Formula; Space group; Theory; Remark; Computed E_gap [eV]; measured
ErAuSn; P63mc; r2SCAN meta-GGA; 4f levels left out; 0.00; -
MgCrPaO6 (magnesium chromium protactinium oxide); C2, no. 5; HSE06 hybrid DFT; -; 2.04; -
KFePdO4 (potassium iron palladium oxide); P2/m, no. 10; HSE06 hybrid DFT; -; 2.51; -
Hg3O5As; P21/c, no. 14; HSE06 hybrid DFT; -; 2.63; -
C18H20Au2N8; P-1, no. 2; HSE06 hybrid DFT; -; 3.82; -
Ag2ZrCl6 (silver zirconium chloride); R-3, no. 148; HSE06 hybrid DFT; -; 3.94; -
ordered FeAs1.5P0.5; Pm, no. 6; HSE06 hybrid DFT; -; 1.24; -
lead germanate (Pb5Ge3O11); P-6, no. 174; HSE06 hybrid DFT; -; 3.39; Pb5Ge3O11 (P3): band gap 3.2 eV (single crystal, approximate)
C15H9BrN2O3S; P-1, no. 2; r2SCAN+rVV10; -; 2.24; -
La2YGe2; C2/m; r2SCAN meta-GGA; -; 0.00; -
CuTa2O6; P42/mnm; HSE06 hybrid DFT; -; 2.24; CuTa2O6 (phase not stated): band gap 2.4 eV (approximate)
Ba2SrTaO6 (barium strontium tantalum oxide); P21/c, no. 14; HSE06 hybrid DFT; -; 0.35; -
Mg2Pd8Sn intermetallic; C2/m, no. 12; HSE06 hybrid DFT; -; 0.00; -
δ-Al3FeSi2; Pbcn, no. 60; HSE06 hybrid DFT; -; 0.00; -
SrBeUN3 (strontium beryllium uranium nitride); P21/m, no. 11; HSE06 hybrid DFT; -; 2.69; -
Hf2TaRu5Si2 (hafnium tantalum ruthenium silicide); P4/mbm, no. 127; r2SCAN meta-GGA; -; 0.00; -
CsScF4 (cesium scandium fluoride); Cmcm, no. 63; HSE06 hybrid DFT; -; 8.42; -
OsCl2F2; Cmmm, no. 65; HSE06 hybrid DFT; -; 2.65; -
manganese gallium selenide (MnGa2Se4); I-4, no. 82; GW (G0W0@r2SCAN); -; 3.05; optical gap 2.5 eV (at 298 K, from a Tauc plot of absorption, on a single crystal)
Mg2RhIr2Zn5; P4/mbm; r2SCAN meta-GGA; -; 0.00; -
RbUWO6; Imma; HSE06 hybrid DFT; -; 2.48; -
Cs2BaCd2S4 (cesium barium cadmium sulfide); C2/m, no. 12; HSE06 hybrid DFT; -; 2.85; -
MnAuTe4; C2/m; r2SCAN+rVV10; -; 0.00; -
LiGeBr3; R3c; HSE06 hybrid DFT; -; 3.50; -
Na2CeAs2 (sodium cerium arsenide); P-3m1, no. 164; HSE06 hybrid DFT; -; 1.16; -
KEuI3 (potassium europium iodide); Cmcm, no. 63; r2SCAN+rVV10; -; 1.04; -
Sr5Mn5O13; P4/m; HSE06 hybrid DFT; -; 2.02; -
NiRuGe4 (nickel ruthenium germanide); I4/mcm, no. 140; r2SCAN meta-GGA; -; 0.00; -
ordered ScHf0.25Zr0.75N2; R-3m, no. 166; HSE06 hybrid DFT; -; 0.00; -
Li2Sm2Ge3; Cmcm; r2SCAN meta-GGA; 4f levels left out; 0.00; -
SrMg3Ir2; P6/mmm; r2SCAN meta-GGA; -; 0.00; -
Ag2MnGeTe4; Pmn21; HSE06 hybrid DFT; -; 0.96; -